Computed values

Crystal & Space group & Theory & Volume [Å³/atom] & measured \\
\hline
Bi₃SbS₆ & P2₁/m & r2SCAN+rVV10 & 26 & - \\
Li₇Ti₄O₁₂ & P2/m & r2SCAN+U & 9 & - \\
CuAu₇(SeO₃)₈ & P-1 & optB86b-vdW & 16 & - \\
ZnHfO3 & R-3c & HSE06 & 12 & - \\
Ba₂Pd₃Ag₈Cd₆ & R-3m & r2SCAN & 21 & - \\
Mg₄Ge₂Te₃ & P6₃/mmc & r2SCAN+rVV10 & 24 & - \\
Er3O3SeCl & R-3m & vdW-DF-cx & 17 & - \\
CsAcTe2 & R-3m & r2SCAN+rVV10 & 46 & - \\
SbP₈ & C2/m & r2SCAN+rVV10 & 22 & - \\
Cd₂GeTe₄ & I-4 & r2SCAN+rVV10 & 33 & - \\
Fe₃NiAl₄ & P4/mmm & r2SCAN & 13 & - \\
Ti2Ge & P4/nmm & r2SCAN & 16 & - \\
GeAs₂O₇ & Pa-3 & r2SCAN & 13 & - \\
hcp holmium & P6₃/mmc & r2SCAN & 32 & volume = 31.12 Å³/atom (diffraction) \\
K₆Li₅TlBa₅Zn₆GeF₃₆ & Cm & r2SCAN & 14 & - \\
B2O3 & R-3 & r2SCAN+rVV10 & 10 & B2O3 (P3121): volume = 9.05 Å³/atom (diffraction) \\
TiW₃ & Immm & r2SCAN & 16 & - \\
NbV₃O₁₀ & P2₁ & r2SCAN & 15 & - \\
WIr₄Bi & I4/mmm & r2SCAN & 18 & - \\
Hf2SnO5 & P-1 & r2SCAN & 13 & - \\
Lu3AlS6 & Ia-3 & r2SCAN & 22 & - \\
RuIr₄Pd₂Hg₂CdGa₆ & Pmm2 & r2SCAN & 16 & - \\
Cs₇Sc₁₅S₂₄ & P-31m & r2SCAN+rVV10 & 24 & - \\
Cs18Ti4O17 & P-1 & MS2 & 26 & - \\